Volume, by material and method

Ba3P14 (P21/c)
- experiment: 24.94 Å³/atom (diffraction)
- calculated, r2SCAN: 25.93 Å³/atom
- calculated, r²SCAN+rVV10: 25.02 Å³/atom

C7H7ClN2S (P-1)
- experiment: 11.51 Å³/atom (100 K, diffraction)
- calculated, r²SCAN+rVV10: 11.11 Å³/atom

K2C3O5N4 (P21/c)
- experiment: 13.35 Å³/atom (296 K, diffraction)
- calculated, r2SCAN: 13.28 Å³/atom

PuSe (Fm-3m)
- experiment: 24.05 Å³/atom (diffraction)
- calculated, PBEsol: 24.06 Å³/atom
- calculated, rVV10: 26.33 Å³/atom
- calculated, r2SCAN: 26.18 Å³/atom